{"formula": "fcc iridium", "sg": "Fm-3m", "case": "at 5 GPa", "xc": "MS2", "volume per atom [Å³/atom]": 13.8, "observed": "Ir (Fm-3m) at ambient pressure: volume 14.15 Å³/atom (diffraction)"}
{"formula": "HfNbGe2", "sg": "R-3m", "xc": "DFT (r2SCAN)", "volume per atom [Å³/atom]": 18.9}
{"formula": "LiBi", "sg": "P4/mmm", "xc": "DFT-PBEsol", "volume per atom [Å³/atom]": 23.1}
{"formula": "1T-platinum diselenide", "sg": "P-3m1", "case": "+2.4% biaxial strain in the (0001) plane", "xc": "r²SCAN+rVV10", "remark": "doubtful: it relaxed to a cell whose proportions differ from the given one's by over 8%", "volume per atom [Å³/atom]": 21.1, "observed": "unstrained PtSe2 (P-3m1): volume 20.18 Å³/atom (diffraction)"}
{"formula": "RbYS2", "sg": "R-3m", "xc": "DFT-PBEsol", "volume per atom [Å³/atom]": 26.4, "observed": "volume 26.95 Å³/atom (302 K, diffraction)"}
{"formula": "demicheleite-(Cl) (bismuth sulfide chloride)", "case": "at 3 GPa", "xc": "PBE+D3(BJ)", "volume per atom [Å³/atom]": 23.2, "observed": "BiSCl (Pnma) at ambient pressure: volume 25.79 Å³/atom (diffraction)"}
{"formula": "CdSnSTe", "sg": "P3m1", "xc": "PET-MAD-S 1.6 (machine-learned potential)", "volume per atom [Å³/atom]": 34.6}
{"formula": "Mg3ZnS4", "sg": "P4/mmm", "case": "at 6 GPa", "xc": "PET-OMat-S (machine-learned potential)", "volume per atom [Å³/atom]": 16.4}
{"formula": "B2 AlRu", "sg": "Pm-3m", "xc": "DFT (r2SCAN)", "volume per atom [Å³/atom]": 13.3, "observed": "volume 13.39 Å³/atom (diffraction)"}
{"formula": "TaHf5CN5", "sg": "P3m1", "xc": "DFT-PBEsol", "volume per atom [Å³/atom]": 11.4}
{"formula": "K3Cl2I", "sg": "P-6m2", "xc": "optB88-vdW", "volume per atom [Å³/atom]": 34.6}
{"formula": "Na4HgSb2", "sg": "R-3m", "xc": "DFT (LDA)", "volume per atom [Å³/atom]": 31.3}
{"formula": "In5PAs4", "sg": "I-4m2", "xc": "GFN1-xTB (tight binding)", "volume per atom [Å³/atom]": 27.8}
{"formula": "Ga3AlN2P2", "sg": "Cm", "case": "-0.8% uniaxial strain along [010]", "xc": "DFT (LDA)", "volume per atom [Å³/atom]": 14.9}
{"formula": "Mg3Zn5O8", "sg": "Pm", "xc": "DFT-PBEsol", "volume per atom [Å³/atom]": 12.5}
{"formula": "NiFe2", "sg": "Fm-3m", "xc": "DFT (r2SCAN)", "volume per atom [Å³/atom]": 13.7}
{"formula": "Th2Sn3Bi3", "sg": "R-3m", "case": "+3% uniaxial strain along [0001]", "xc": "PET-OMat-S (machine-learned potential)", "volume per atom [Å³/atom]": 29.5}
{"formula": "B2 NiMn", "sg": "Pm-3m", "case": "+1% biaxial strain in the (001) plane", "xc": "PET-OMat-S (machine-learned potential)", "volume per atom [Å³/atom]": 12.4, "observed": "unstrained NiMn (Pm-3m): volume 13.23 Å³/atom (diffraction)"}
{"formula": "Ge7C", "sg": "P3m1", "xc": "SevenNet-0 (machine-learned potential)", "remark": "doubtful: it relaxed to a cell whose proportions differ from the given one's by over 8%", "volume per atom [Å³/atom]": 20.1}
{"formula": "Fe6PtNi", "sg": "P4/mmm", "xc": "DFT-PBE", "volume per atom [Å³/atom]": 12.4}
{"formula": "AgCu2Sn", "sg": "Pm", "case": "+1.6% uniaxial strain along [010]", "xc": "DFT (r2SCAN)", "volume per atom [Å³/atom]": 15.8}
{"formula": "NiPtAg6Cu8", "sg": "Pm", "case": "+1.2% biaxial strain in the (010) plane", "xc": "EAM (force field)", "volume per atom [Å³/atom]": 14.3}
{"formula": "IrPt3Si4", "sg": "Pm", "xc": "DFT-PBEsol", "volume per atom [Å³/atom]": 14.7}
{"formula": "Na2Si2Se5", "sg": "Cmcm", "case": "-1.5% biaxial strain in the (100) plane", "xc": "PET-OMat-S+D3(BJ) (machine-learned potential)", "volume per atom [Å³/atom]": 25.3}
{"formula": "HfZrW3Ti3Si8", "sg": "Pmm2", "case": "-1.2% biaxial strain in the (001) plane", "xc": "PET-OMAD-S (machine-learned potential)", "volume per atom [Å³/atom]": 15.2}
{"formula": "SnSi2", "sg": "C2/m", "case": "-1% uniaxial strain along [001]", "xc": "MACE-MPA-0 (machine-learned potential)", "volume per atom [Å³/atom]": 24.5}
{"formula": "hcp zinc", "case": "at 2 GPa", "xc": "PET-OMAD-S (machine-learned potential)", "volume per atom [Å³/atom]": 13.8, "observed": "Zn (P63/mmc) at ambient pressure: volume 15.21 Å³/atom (diffraction)"}
{"formula": "zinc-blende gallium(III) nitride", "xc": "GFN1-xTB (tight binding)", "volume per atom [Å³/atom]": 12.9, "observed": "GaN (P63mc): volume 11.52 Å³/atom (diffraction)"}
{"formula": "Sn6GeSi3", "sg": "Cm", "xc": "DFT (r2SCAN)", "volume per atom [Å³/atom]": 28.8}
{"formula": "Ni8In3Bi", "sg": "P-6m2", "xc": "DFT-PBE", "volume per atom [Å³/atom]": 14.5}
{"formula": "HfZrN2", "sg": "P-6m2", "case": "-1% uniaxial strain along [0001]", "xc": "DFT (r2SCAN)", "volume per atom [Å³/atom]": 11.7}
{"formula": "B2 YIr", "sg": "Pm-3m", "xc": "LAK", "volume per atom [Å³/atom]": 20.7, "observed": "volume 19.65 Å³/atom (diffraction)"}